Simulation summary

optB86b-vdW gives rock-salt LiCl (Fm-3m) a calculated smallest direct gap of 6.503 eV. Experimentally, LiCl (Fm-3m) has an optical gap of 8.6 eV (lowest absorption peak).